Computed values

Task: estimate the PBEsol+D3(BJ) result for a (110)-oriented surface of B$_2$NP (space group Pmc2$_1$) (10.0 Å film).
Answer: ionization energy 5.19 eV

Task: estimate the mBEEF result for a (100)-oriented surface of LaNiGe (space group P4/nmm) (8.4 Å film) (remark: doubtful: it includes the strain energy of another functional's geometry).
Answer: surface energy 0.99 J/m2

Q: What does DFT-HSE06 give for a S dopant on an O site (S$_\text{O}$) (site 2 of 3) in barium indium oxide (space group Ima2) (1 in 20)?
A: The lattice constant a is 16.33 Å, the lattice constant b is 6.333 Å, the lattice constant c is 6.110 Å, the mean distance from the doped site to its 2 nearest neighbours is 2.428 Å and the change in volume per atom is 3.526 %.

Task: estimate the DFT-HSE06 result for dibarium germanate (space group P2$_1$/m).
Answer: lattice constant a 5.937 Å, lattice constant b 6.087 Å and lattice constant c 7.491 Å

Task: estimate the DFT-HSE06 result for a (11$\bar{2}$0)-oriented surface of Zr$_2$Ni$_3$Sn$_2$ (space group R3m) (10.9 Å film).
Answer: density of states within about 0.2 eV of the Fermi level 0.312 states/eV per atom

Q: What does DFT-PBEsol give for a Mo dopant on an Al site (Mo$_\text{Al}$) (6-fold site) in C2A (space group Ima2) (1 in 8)?
A: The net spin moment of the cell is 3 μB.

Q: What does DFT-r2SCAN give for TiNi4Cu3 (space group I4/mmm)?
A: The calculated band gap is 0.00 eV.

Task: estimate the MACE-MPA-0 (machine-learned potential) result for a (101)-oriented surface of PtPd$_3$Au$_2$ (space group P4/mmm) (13.6 Å film).
Answer: surface energy 1.42 J/m2

Q: What does DFT-HSE06 give for a (010)-oriented surface of Ag$_2$TlAsS$_4$ (space group I222) (10.2 Å film)?
A: The ionization energy is 5.95 eV.

Task: estimate the PET-MAD-S 1.6 (machine-learned potential) result for Pd7Sn4Pb4 (space group Pm).
Answer: energy of formation -0.36 eV/atom

Q: What does BLYP give for Cd2HgZnTe4 (space group Amm2)?
A: The calculated widest gap near the Fermi level is 0.319 eV and the calculated gap between filled and empty levels is 0.319 eV.

Task: estimate the r²SCAN-L result for rhombohedral double perovskite Ba$_2$BiTaO$_6$.
Answer: calculated widest gap near the Fermi level 2.762 eV and calculated gap between filled and empty levels 2.762 eV
When Ba2BiTaO6 (R-3) is measured, the band gap is 3.2 eV (film, 40 nm, optical absorption).